First-principles data

formula  symmetry  observed  method  remark  result
Be  P6_3/mmc  a = 2.285, c = 3.585 Å (hexagonal)  HSE06+D3  -  lattice constant a 2.217 Å; lattice constant c 3.482 Å
orthorhombic I  Cmce  refractive index 3.34 (at 1800 nm)  HSE06+D3  of the electrons alone, at long wavelengths  refractive index 2.91; birefringence 1.98
Ni2Mo3O8  P63mc  ordered moment 1.47 μB (hexagonal, polar honeycomb M2Mo3O8 type, single crystal, for Ni, 2 K, single-crystal neutron diffraction)  optB88-vdW  -  spin moment of Ni 1.51 μB
CrB-type YSi  Cmcm  a = 4.26, b = 10.53, c = 3.83 Å (orthorhombic Cmcm, 300 K, powder XRD, on the paper's own axes)  r2SCANh  -  lattice constant a 4.284 Å; lattice constant b 10.565 Å; lattice constant c 3.826 Å